- BaMn3O4 [Cmmm]: DFT (r2SCAN) net magnetic moment μ 1.47 μB per atom
- Cu4ZnPb [P-1]: PET-OMat-S (machine-learned potential) lowest ω_opt(Γ) (< 0 if imaginary) 65.68 cm-1
- trigonal HfMo2Si2C5 [P3m1, no. 156]: PBEsol+DMFT maximum dynamically screened moment of a d shell in the paramagnetic state 0.062 μ_B, highest instantaneous on-site magnetic moment of the d electrons 1.720 μ_B, QP mass enhancement 1.058
- monoclinic SnGeSe2 [Pm, no. 6], -1.5% [010] uniaxial strain: HSE06@PBE calculated band gap 0.97 eV
- tetragonal Fe2Ni9Cu [P4/mmm, no. 123]: EAM (force field) cell volume per atom 11.1 Å^3/atom
- Sc3PO2 [C2/c]: MACE-MPA-0 (machine-learned potential) (remark: without LO-TO splitting) highest optical phonon frequency at Γ 420 cm-1
- CaIrIn2 [Cmcm]: DFT (LDA) calculated band gap 0.00 eV
- orthorhombic Ti2AuAg [Pmm2, no. 25]: DFT (r2SCAN) cell volume per atom 17.0 Å^3/atom
- hexagonal NbNi3 [P6_3/mmc, no. 194]: WC (remark: doubtful: it includes the strain energy of another functional's geometry) E_f -0.31 eV atom⁻¹ [observed: NbNi3 (δ): formation enthalpy = -130 kJ/mol, or -0.33 eV/atom]
- C2Cl4N3P [Cmcm], at 8 GPa: PET-MAD-S 1.6+D3(BJ) (machine-learned potential) lowest ω_opt(Γ) (< 0 if imaginary) 44.77 cm-1
- triclinic Ga4TeS3 [P1, no. 1]: rev-vdW-DF2 a-axis lattice constant 3.751 angstrom, lattice constant b 6.449 angstrom, lattice parameter c 8.326 angstrom, density 4.290 g/cm³, mean nearest-neighbour distance 2.401 angstrom
- orthorhombic AgCu2MnSe4 [Aem2, no. 39]: DFT (r2SCAN) cell volume per atom 22.3 Å^3/atom
- Hg2Sn2AsSb3 [Fmm2]: MS-PBEl (remark: doubtful: it includes the strain energy of another functional's geometry) energy relative to the ordered C2 structure 11.55 meV/atom
- tetragonal LiSbO2 [P4/nmm, no. 129]: TPSS (remark: doubtful: it includes the strain energy of another functional's geometry) E_f -1.52 eV atom⁻¹
- tetragonal Ba2FeF6 [I4/mmm, no. 139], moments aligned ferromagnetically: DFT (PBEsol) cell volume per atom 15.1 Å^3/atom
- tetragonal ZrNbTa2Ge2 [P4mm, no. 99]: DFT (r2SCAN) density 10.67 g/cm³, mean nearest-neighbour distance 2.725 angstrom, a-axis lattice constant 3.811 angstrom, lattice parameter c 7.408 angstrom, mean bond length between the Ta site and its 8 nearest neighbours 2.725 angstrom
- orthorhombic SnSi2O6 [C222, no. 21], under 5 GPa: DFT (r2SCAN) a-axis lattice constant 5.147 angstrom, lattice constant b 9.146 angstrom, lattice parameter c 5.821 angstrom, density 3.283 g/cm³, mean nearest-neighbour distance 1.633 angstrom
- Ca3SiO [Pnma]: DFT (PBEsol) cell volume per atom 20.3 Å^3/atom [observed: volume = 20.98 Å³/atom (diffraction)]
- monoclinic BaCaMn4Bi4 [Pm, no. 6]: DFT (r2SCAN) (remark: not the ground state) DOS within ~0.2 eV of E_F 0.354 states/eV per atom, spin polarisation near the Fermi level 39.90 %, max. atomic spin moment m_s 4.379 μ_B
- tetragonal Ru4Co5 [I4/mmm, no. 139]: PBEsol+SOC (remark: doubtful) net magnetic moment μ 0.21 μB per atom
- RuAg2Cu3 [P3m1], +1.2% biaxial strain in the (0001) plane: DFT (r2SCAN) DOS within ~0.2 eV of E_F 0.455 states/eV per atom, spin polarisation near the Fermi level -8.17 %
- tetragonal RbMgAgTe2 [I-4m2, no. 119]: PET-MAD-S 1.6 (machine-learned potential) lowest ω_opt(Γ) (< 0 if imaginary) 49.97 cm-1
- monoclinic tin monosulfide [P2_1/m, no. 11]: rev-vdW-DF2 cell volume per atom 24.2 Å^3/atom [observed: SnS (Pnma): volume = 24.19 Å³/atom (diffraction)]
- trigonal InScN2 [P-3m1, no. 164]: DFT (r2SCAN) m_e* 0.19 m_e